Calculated properties

We ran r2SCAN on Nb4CoNi3Ge4 (I-42m, tetragonal) and found that its volume is 14 Å³/atom.

We ran PBEsol on Ti2Ni2In (P4/mbm, tetragonal) and found that its volume is 14 Å³/atom.

We ran r2SCAN on YAu4Ag2 (I4/mmm) (-2% biaxial strain in the (001) plane) and found that its volume is 19 Å³/atom.

When NaLi2Y3S6 (C2/m, monoclinic) is calculated with PET-OMat-S (machine-learned potential), the volume is 21 Å³/atom.

We ran rVV10 on Hf2PtS6 (C2/m, monoclinic) (P = 6 GPa) and found that its volume is 20 Å³/atom.

We ran PET-OMat-S (machine-learned potential) on CoPtPdSi3 (P4mm, tetragonal) (P = 15 GPa) and found that its volume is 12 Å³/atom.

When C14H14Cl2N2O4Pt (C2/c) is calculated with rVV10, the volume is 11 Å³/atom. Experimentally, it has a volume of 10.99 Å³/atom (150 K, diffraction).

We ran PET-OMat-S (machine-learned potential) on BaAu2 (Cmmm, orthorhombic) and found that its volume is 29 Å³/atom. Measurements on BaAu2 (P6/mmm) find a volume of 27.44 Å³/atom (diffraction).

When Zr3SnSe6Te2 (P1, triclinic) is calculated with rev-vdW-DF2, the volume is 28 Å³/atom.

When C7H9NO2S (P1, triclinic) (P = 1 GPa) is calculated with HSE06+D3, the volume is 9 Å³/atom. Measurements on C7H9NO2S (P1) at ambient pressure find a volume of 10.14 Å³/atom (295 K, diffraction).

We ran OFR2 on Pd7Sn (Fm-3m, cubic) and found that its volume is 15 Å³/atom.

When Hf3Zr3GaBi2 (P-62m, hexagonal) is calculated with PBEsol, the volume is 22 Å³/atom.